compound  symmetry  case  theory  result  experiment
PbAt2  #166  -  DD-r2SCANH  calculated smallest direct gap 2.519 eV  -
C4Br4S3  #2  lattice fixed to that of C4Cl4S3  HSE06+D3(BJ)  calculated smallest direct gap 2.514 eV  -
InVO4  Cmcm  at 15 GPa  DSH  calculated smallest direct gap 5.035 eV  -
BaCa2NP  P4/mmm  -  HSE06  calculated smallest direct gap 0.494 eV  -
Rb2Na2Pb4SbAs3  #8  -  TPSS  calculated smallest direct gap 0.653 eV  -
indium tantalate (InTaO4)  #63  -1.6% biaxial strain parallel to (001)  HSE06  calculated smallest direct gap 5.059 eV; hole mass (harmonic mean over directions) 1.374 m_e; energy relative to the unstrained cell 4.231 meV/atom; mean in-plane stress, positive in tension -2.805 GPa  -
C4H5N3O2  #1  -  HSE06+D3  calculated smallest direct gap 3.386 eV; hole mass (harmonic mean over directions) 1.641 m_e  -
BP  P63/mmc  -  HSE06  calculated smallest direct gap 1.352 eV; hole mass (harmonic mean over directions) 0.372 m_e  BP (F-43m): smallest direct gap = 4.25 eV (film, photo- and electroreflectance)
CBrN  #59  1.5 GPa  DD-r2SCANH  calculated smallest direct gap 8.202 eV  -
AuNCO  #63  -  DD-r2SCANH+SOC  calculated smallest direct gap 2.420 eV  -
C16H10ZnN4S4  #5  +2% biaxial strain parallel to (010)  HSE06+D3(BJ)  calculated smallest direct gap 3.701 eV; hole mass (harmonic mean over directions) 3.954 m_e  -
Cs3KRb2O6  #44  -  RS-DDH  calculated smallest direct gap 4.554 eV  -
Mg3ZnO4  Pmmm  +1% biaxial strain in the (100) plane  HSE06@PBE  calculated smallest direct gap 5.238 eV  -
Ti3Ni3GeSi2  #44  -  HSE06  calculated smallest direct gap 1.148 eV; median energy of the optical transitions 3.072 eV  -
WSSe  #156  -  N12-SX  calculated smallest direct gap 1.158 eV  WSSe (alloy, P63/mmc): optical gap = 1.77 eV (1 layer, micro-photoluminescence peak)
tetrachloromethane (CCl4)  #15  -  B3LYP  calculated smallest direct gap 6.282 eV  -